Computed values

Calculations on Fe3DyB2 (space group P6/mmm) (under +6.75% shear between [11-20] and [0001]) with PBEsol+SOC (remark: doubtful: a reported test of magnetic order or of stability may not show what is said of it) yield a net magnetic moment μ of 1.18 μB/atom. Calculations on Zn2Si2Bi3Sb (space group C2) with LDA yield a ΔEf of 0.28 eV/atom. With OFR2, we obtain for Zn2VSe4 (space group I-4) (remark: doubtful: it includes the strain energy of another functional's geometry) a ΔEf of -0.59 eV/atom. With HISS, we obtain for MoKRbCl4Br2 (space group C2) (+2.4% axial strain in the [001] direction) a maximum atom-resolved spin moment of 1.569 μ_B. With rev-vdW-DF2, we obtain for SnHf2S5Te (space group P3m1) (ε_biax = +3% in the (0001) plane) a mean atomic volume of 24.5 Å³/atom. With optB88-vdW, we obtain for C4Cl6Ge2O4Ru (space group P21/c) (P = 3 GPa) (remark: doubtful) a hole conductivity effective mass (directional harmonic mean) of 3.657 m_0. Calculations on BeMg3S4 (space group P-43m) with PET-MAD-S 1.6 (machine-learned potential) (remark: without LO-TO splitting) yield a highest optical phonon frequency at Γ of 482 1/cm. Calculations on WZrS3Se (space group Pm) with r2SCAN+rVV10 yield a unit cell dimension a of 5.991 Å, a lattice parameter b of 3.439 Å, a length of lattice vector c of 6.001 Å, a density of 6.046 g/cm³, a ⟨dNN⟩ of 2.477 Å and a lattice parameter β (conventional cell) of 90.26 deg. With PBEsol, we obtain for Rh3Pu (space group Pm-3m) (+3% equibiaxial strain in (110), other strain components zero) a DOS near EF (about ±0.2 eV) of 4.559 states/eV per atom, a mean Fermi speed of 0.950 10⁵ m/s, a ΔE vs. the undeformed cell of 41.50 meV atom⁻¹ and a mean in-plane stress (negative in compression) of 13.53 GPa. With r²SCAN, we obtain for AuTa4C2Sb (space group P-6m2) (lattice fixed to that of Ta4AuC2As) a ⟨dNN⟩ of 2.329 Å and a mean distance d_avg of the 6 nearest atoms from the Sb site of 2.795 Å. Calculations on Sc6As4TeS (space group C2/m) (-2% axial strain in the [001] direction) with PBEsol yield a mean atomic volume of 19.9 Å³/atom. In the lab, unstrained ErP (Fm-3m) shows an ordered moment of 5.7 μB (powder, for Er, neutron diffraction). Calculations on ErP (space group Fm-3m) (+3.6% biaxial strain in the (110) plane) with PBEsol (remark: not the ground state) yield a DOS near EF (about ±0.2 eV) of 3.004 states/eV per atom, a mean Fermi speed of 0.816 10⁵ m/s, a spin polarization near EF of -90.29 %, a maximum atom-resolved spin moment of 2.672 μ_B, a ΔE vs. the undeformed cell of -10.01 meV atom⁻¹ and a mean in-plane stress (negative in compression) of 4.794 GPa.